Simulation summary

zinc blende ZnS, +1% biaxial strain in the (001) plane by PBE0@PBE → calculated E_gap 4.19 eV [measured: unstrained ZnS (zincblende, F-43m): band gap = 3.85 eV (19 K, measured value quoted from literature)]
In5P3As2 [No. 160] by PET-OMat-S (machine-learned potential) → formation energy from the elements -0.23 eV atom⁻¹
CrNbS4 [No. 65], -0.75% biaxial strain in the (001) plane by PBEsol → D(E) averaged from about 0.2 eV below to about 0.2 eV above E_F 0.509 states/eV per atom, spin polarization P close to the Fermi level 22.58 %, maximum local spin moment 2.223 μ_B, energy difference ΔE with respect to the unstrained lattice 1.368 meV/atom, mean in-plane normal stress in the tension-positive convention -1.487 GPa
ZrNiGe2Si2 [No. 5] by PBE → D(E) averaged from about 0.2 eV below to about 0.2 eV above E_F 0.563 states/eV per atom
MgZn3O4 [No. 6], +1.5% biaxial strain in the (010) plane, other dimensions held by PBEsol+D3 → effective mass of electrons 0.19 m_0
In3ScO6 [R-3], R-3 order with 50% unlike pairs by MACE-MPA-0 (machine-learned potential) → K_0 158 GPa
BiScSeTe2 [R3m] by MS2 (remark: doubtful: it includes the strain energy of another functional's geometry) → formation energy from the elements -0.85 eV atom⁻¹
Y3InP4 [No. 221] by LDA → ν (Hill average) 0.265, longitudinal sound speed in the polycrystalline material 5.744 km s⁻¹, polycrystalline transverse sound velocity 3.247 km s⁻¹, Debye temperature derived from elastic moduli 387.4 K
Si3Ge2Sn [No. 156] by GFN1-xTB (tight binding) → atomic volume 24.3 A^3/atom
ZrVN2 [No. 47], +3.38% shear strain between [001] and [010] by SevenNet-0 (machine-learned potential) → energy difference ΔE with respect to the unstrained lattice 1.712 meV/atom, tangential stress 1.519 GPa
RbN2 [No. 139], +1.5% biaxial strain in the (100) plane, other dimensions held by PBEsol → lowest q = 0 optical phonon frequency ν_opt (minus sign if imaginary) 157.7 cm^-1
Li2SbNbO6 [No. 83] by SevenNet-l3i5 (machine-learned potential) → atomic volume 11.6 A^3/atom
HoFe2Sn2 [No. 139] by PBEsol → D(E) averaged from about 0.2 eV below to about 0.2 eV above E_F 1.687 states/eV per atom, spin polarization P close to the Fermi level -58.37 %, maximum local spin moment 3.551 μ_B
Zr2Sn2S7Se [No. 156] by PBE+D3(BJ) → m_h* (harmonic average over directions) 0.304 m_0
CsCl-type CoFe by LDA → D(E) averaged from about 0.2 eV below to about 0.2 eV above E_F 0.646 states/eV per atom, mean Fermi velocity ⟨v_F⟩ 3.700 10⁵ m/s, spin polarization P close to the Fermi level -53.14 %, maximum local spin moment 2.875 μ_B [measured: ordered moment = 3.05 μB (ordered CsCl type, for Fe, approximate)]
HfZr3O8 [No. 111] by GW (G₀W₀@PBEsol) → calculated E_gap 5.80 eV